Compound	Symmetry	System	Theory	Remark	Result	experiment
HfTa₂Si₆	-	thin (001)-oriented layer, thickness ≈ 13 Å, indexed as {0001} in the underlying hexagonal cell	GGA-PBEsol	-	unit cell dimension a 4.826 Å; b 8.308 Å; mean nearest-neighbour (NN) spacing 2.578 Å; vertical height h between the lowest and highest atoms 11.21 Å	-
2H-cadmium diiodide	-	nanosheet, 1-layer	GGA-PBE	-	IP 6.27 eV	-
2H-aluminum monophosphide	-	(112̄0) face, 15.5 Å slab	PBE+rVV10L	-	IP 5.71 eV	-
Lu4S5O	C2	-	r²SCAN	-	effective mass of electrons 0.79 mₑ	-
M'-type yttrium orthotantalate	-	neutral Ta-site vacancy (V_Ta), 24-atom supercell	optB86b-vdW	-	total spin magnetic moment of the cell 5.001 μ_B; max. atomic spin moment ms 0.899 μ_B	-
W3MoS2Se6	P3m1	neutral O interstitial, 36-atom cell, from the pure elements	PBE+D3(BJ)	-	energy of formation 0.10 eV	-
ordered PbS₀.₈Se₀.₂	C2/m, no. 12	neutral S-site vacancy (V_S) (site 2 of 2), 30-atom cell, μi = μi(pure element)	SevenNet-l3i5 (machine-learned potential)	-	energy of formation 1.68 eV	-
Li₂Sr₂CTe	Pmn2₁, no. 31	(100) face, 6.2 Å slab	PBE+D3(BJ)	-	IP 2.92 eV	-
ordered Sb₂Te₂.₅Se₀.₅	Cm, no. 8	(010) face, 8.5 Å slab	LDA	doubtful: it includes the strain energy of another functional's geometry	specific surface energy 0.55 J/m^2	-
Hf₃NbN₄	Pm3̄m, no. 221	-	LDA	-	mean density of states in a window of roughly ±0.4 eV centred on EF 0.395 states/eV per atom	-
zinc blende mercury(II) selenide	-	-	r2SCAN+D3(BJ)-ATM	doubtful	VRH shear modulus G 12.13 GPa; Hill-averaged Young's modulus 33.79 GPa; single-crystal elastic constant C11 60.07 GPa; single-crystal elastic constant C12 48.41 GPa; single-crystal elastic constant C44 19.73 GPa; ν_VRH 0.392	shear modulus = 14.8 GPa (isotropic average of measured elastic constants), C11 = 61 GPa (cubic), C12 = 51.9 GPa, C44 = 22 GPa (single crystal, 298 K), Poisson's ratio = 0.361 (isotropic average of measured elastic constants)
ordered Hg₀.₅Zn₀.₅Se₀.₅Te₀.₅	R3m, no. 160	(112̄0) face, 6.6 Å slab	GGA-PBE	-	IP 5.32 eV	-
AgCuIn4	I422	-	r²SCAN	-	mean density of states in a window of roughly ±0.4 eV centred on EF 0.354 states/eV per atom	-
LaTe₃ (lanthanum tritelluride)	Cmcm, no. 63	nanosheet, 2L	PBE+D3(BJ)	doubtful	mean density of states in a window of roughly ±0.2 eV centred on EF 0.250 states/eV per atom	-
trigonal tellurium	P3₁21, no. 152	(0001) face, 6.0 Å slab	GGA-PBE	-	electron affinity (EA) 5.20 eV	Te (P3121): electron affinity = 4.6 eV
layered LiMoO₂	R3̄m, no. 166	(112̄0) face, 6.9 Å slab	GGA-PBEsol	doubtful	mean density of states in a window of roughly ±0.2 eV centred on EF 0.166 states/eV per atom	-
zinc-blende GaSb	F-43m	(110) surface, 8.6 Å film	HSE06@PBE	-	IP 4.77 eV	ionisation energy = 4.76 eV (single crystal, (110) face, photoelectric threshold)
ordered Sc₀.₅In₀.₅N	Cm, no. 8	-	GGA-PBEsol	-	mh* (harmonic average over directions) 0.707 mₑ	-
α-quartz germanium(IV) oxide	P3₁21, no. 152	(0001) face, 9.4 Å slab	LDA	-	specific surface energy 1.12 J/m^2	-
PbSnO2	P4mm	-	rev-vdW-DF2	-	V/N 19.0 Å³/atom	-
NaCl (common salt)	-	(001) face, 14.0 Å slab	PBE0@PBE	-	electron affinity (EA) 0.97 eV	NaCl (Fm-3m): electron affinity = 0.5 eV
NbWS4	Cm	sheet, 2 layers	LDA	-	mean density of states in a window of roughly ±0.2 eV centred on EF 0.472 states/eV per atom	-
simple cubic germanium	-	(111) face, 9.2 Å slab	r²SCAN	-	specific surface energy 0.90 J/m^2	Ge (Fd-3m): surface energy = 1.1 J/m² ((111) face)
PbBr₂ (plumbous bromide)	P3̄m1, no. 164	nanosheet, 3L	rev-vdW-DF2	-	mean nearest-neighbour (NN) spacing 3.058 Å; vertical height h between the lowest and highest atoms 16.10 Å; mean interlayer distance 6.353 Å	-
CdSn₅O₆	Pmm2, no. 25	N atom occupying an O lattice site (N_O) (site 1 of 4), site fraction 1/12	r2SCAN+D3(BJ)	-	mean density of states in a window of roughly ±0.4 eV centred on EF 0.091 states/eV per atom	-
WSiGe	Pmmn	Zr substituting for W (next to 6 Ge and 4 Si), 1 in 8	GGA-PBEsol	-	mean density of states in a window of roughly ±0.4 eV centred on EF 0.254 states/eV per atom	-
CoPtSi₂	Pmn2₁, no. 31	-	GGA-PBEsol	-	mean density of states in a window of roughly ±0.2 eV centred on EF 0.203 states/eV per atom	-
ordered PbS₀.₆Se₀.₄	Immm, no. 71	(010) face, 6.1 Å slab	GGA-PBEsol	-	electron affinity (EA) 3.05 eV	-
GeSb₂Se₄	R3m, no. 160	nanosheet, 1-layer	rev-vdW-DF2	-	mean nearest-neighbour (NN) spacing 2.785 Å; vertical height h between the lowest and highest atoms 10.53 Å; unit cell dimension a 3.988 Å	-
c-boron nitride	-	(110) face, 8.9 Å slab	RPBE	-	electron affinity (EA) 4.18 eV	BN (cubic, F-43m): electron affinity = -0.3 eV
HfScW₂V₂	Imm2, no. 44	-	PET-MAD-S 1.6 (machine-learned potential)	-	VRH shear modulus G 62.92 GPa; Hill-averaged Young's modulus 165.7 GPa; highest Γ-point phonon frequency of the simulation cell 303.9 1/cm; ν_VRH 0.317; longitudinal wave velocity of the polycrystalline aggregate 4.608 km/s; vt (polycrystal) 2.386 km/s	-
Cd₅HgS₆	Cm, no. 8	neutral Cd-site vacancy (V_Cd) (site 3 of 5), 24-atom cell, μi = μi(pure element)	PET-OMat-S+D3(BJ) (machine-learned potential)	-	energy of formation 3.95 eV	-